Calculated properties

1. NiTe (space group R-3m), 2D sheet, 3 layers thick: r2SCAN density of states N(E) averaged over approximately E_F ± 0.2 eV 0.670 states/eV per atom
2. AgCuAl3 (space group P3m1), (11-20) surface, 8.4 Å film: r2SCAN density of states N(E) averaged over approximately E_F ± 0.2 eV 0.289 states/eV per atom
3. GaAlNAs (space group P3m1): RPBE density of states N(E) averaged over approximately E_F ± 0.2 eV 0.136 states/eV per atom
4. CuSnO2 (space group P4mm): LDA+U (remark: doubtful) density of states N(E) averaged over approximately E_F ± 0.2 eV 0.431 states/eV per atom, average Fermi velocity 3.306 10⁵ m/s
5. D019 MoCo3: LDA density of states N(E) averaged over approximately E_F ± 0.2 eV 1.034 states/eV per atom, spin polarisation in the vicinity of the Fermi level 0.05 %, largest single-site spin moment (m_max) 0.162 μ_B
6. Hf2Cd (space group I4/mmm), (001)-oriented surface, 13.7 Å thin film: r²SCAN+rVV10 density of states N(E) averaged over approximately E_F ± 0.2 eV 1.101 states/eV per atom
7. Pd2Ni3 (space group Immm), (001)-oriented surface, 20.3 Å thin film: PBEsol density of states N(E) averaged over approximately E_F ± 0.2 eV 1.767 states/eV per atom, spin polarisation in the vicinity of the Fermi level -80.82 %, largest single-site spin moment (m_max) 0.808 μ_B
8. In2Te3 (space group R-3m), 2D sheet, 2 layers thick: PBE+D3(BJ) density of states N(E) averaged over approximately E_F ± 0.2 eV 0.339 states/eV per atom
9. TiWC2 (space group R-3m), (11-20)-oriented surface, 6.0 Å thin film: LDA density of states N(E) averaged over approximately E_F ± 0.2 eV 0.435 states/eV per atom
10. BaMnGe (space group P4/nmm): PBE (remark: doubtful: this method may have relaxed the cell to another structure than the given one) density of states N(E) averaged over approximately E_F ± 0.2 eV 0.733 states/eV per atom, spin polarisation in the vicinity of the Fermi level -39.94 %, largest single-site spin moment (m_max) 2.568 μ_B; vs expt.: ordered moment 3.7 μB (powder, for Mn, neutron diffraction)
11. Ni2GeSi (space group Pmm2): RPBE density of states N(E) averaged over approximately E_F ± 0.2 eV 0.323 states/eV per atom, average Fermi velocity 5.741 10⁵ m/s
12. orthorhombic PtSi, (001)-oriented surface, 12.0 Å thin film: PBEsol density of states N(E) averaged over approximately E_F ± 0.2 eV 0.332 states/eV per atom
13. B11 ZrAg (space group P4/nmm), (001)-oriented surface, 6.5 Å thin film: LDA density of states N(E) averaged over approximately E_F ± 0.2 eV 2.065 states/eV per atom
14. LiAg, slab cut parallel to the (110) plane, ~11 Å thick: PBE density of states N(E) averaged over approximately E_F ± 0.2 eV 0.310 states/eV per atom
15. FeNiB2 (space group Pmc2_1), (010)-oriented surface, 7.8 Å thin film: r2SCAN density of states N(E) averaged over approximately E_F ± 0.2 eV 0.313 states/eV per atom, spin polarisation in the vicinity of the Fermi level -25.21 %, largest single-site spin moment (m_max) 1.891 μ_B
16. Ti2CuAl (space group Pmmm), (110) surface, 9.2 Å film: PBEsol density of states N(E) averaged over approximately E_F ± 0.2 eV 1.082 states/eV per atom
17. famatinite-type Cu3SbSe4, (100)-oriented surface, 5.7 Å thin film: r2SCAN density of states N(E) averaged over approximately E_F ± 0.2 eV 0.518 states/eV per atom
18. TiNbMo2 (space group Imm2), (010)-oriented surface, 8.9 Å thin film: r2SCAN density of states N(E) averaged over approximately E_F ± 0.2 eV 1.000 states/eV per atom
19. alpha-CaGe2, (11-20)-oriented surface, 6.0 Å thin film: PBE density of states N(E) averaged over approximately E_F ± 0.2 eV 0.418 states/eV per atom
20. YRu2P2 (space group I4/mmm): PBE density of states N(E) averaged over approximately E_F ± 0.2 eV 0.367 states/eV per atom
21. Mg2Pb (space group P-3m1), (10-10)-oriented surface, 11.7 Å thin film: r2SCAN density of states N(E) averaged over approximately E_F ± 0.2 eV 0.357 states/eV per atom
22. MgAl2 (space group Cmcm), (100)-oriented surface, 6.2 Å thin film: r2SCAN (remark: doubtful) density of states N(E) averaged over approximately E_F ± 0.2 eV 0.504 states/eV per atom
23. Au2AgPd (space group P-6m2): r2SCAN density of states N(E) averaged over approximately E_F ± 0.2 eV 0.373 states/eV per atom, average Fermi velocity 8.445 10⁵ m/s
24. AuCuSn2 (space group P-6m2), (11-20) surface, 6.3 Å film: PBEsol (remark: doubtful) density of states N(E) averaged over approximately E_F ± 0.2 eV 0.432 states/eV per atom